Calculated properties

## NaCl-type STm
DFT (LDA) results
mean carrier speed at the Fermi energy: 0.311 10⁵ m/s
spin polarization near the Fermi level: -98.02 %
largest on-site spin moment: 1.195 Bohr magnetons
experimental value: ordered moment = 4 μB (powder, for Tm, 1.7 K, neutron diffraction)

## Au2BiSn [P-6m2, no. 187]
BLYP results
remark: doubtful
mean carrier speed at the Fermi energy: 7.816 10⁵ m/s

## AgMgSr2 [P4/mmm, no. 123]
HSE03+SOC results
remark: doubtful
mean carrier speed at the Fermi energy: 4.344 10⁵ m/s

## Zr3Au [P4/mmm]
DFT (LDA) results
remark: doubtful
mean carrier speed at the Fermi energy: 2.738 10⁵ m/s